Calculated properties

compound & symmetry & system & functional & remark & result & expt. \\
\hline
SnS$_{2}$ (tin disulfide) & #60 & - & rMS-RPBEl & - & cell volume per atom 23.0 Å³ per atom & - \\
AlPt2Zn2Ga2 & R-3m & - & DFT (r2SCAN) & - & density 10.56 g cm⁻³; average nearest-neighbor distance ⟨d$_{NN}$⟩ 2.545 Å; lattice parameter a 4.316 Å; c lattice constant 20.10 Å; average distance from the Al site to its 14 nearest neighbors 2.834 Å & - \\
hafnium gallium antimonide Hf$_{2}$GaSb$_{3}$ & #115 & P = 6 GPa & DFT (r2SCAN) & - & lattice parameter a 3.839 Å; c lattice constant 8.541 Å; density 10.45 g cm⁻³; average nearest-neighbor distance ⟨d$_{NN}$⟩ 2.851 Å; shortest center-to-vertex distance in the Hf coordination polyhedron 2.920 Å; first-shell Hf bond distance (max.) 3.027 Å & Hf2GaSb3 (P-4m2) at ambient pressure: a = 3.898, c = 8.627 Å (X-ray powder diffraction) \\
Pd$_{5}$Ag$_{2}$Cu intermetallic & #139 & - & DFT (r2SCAN) & doubtful & D(E) averaged from about 0.2 eV below to about 0.2 eV above E$_{F}$ 0.655 states/eV per atom & - \\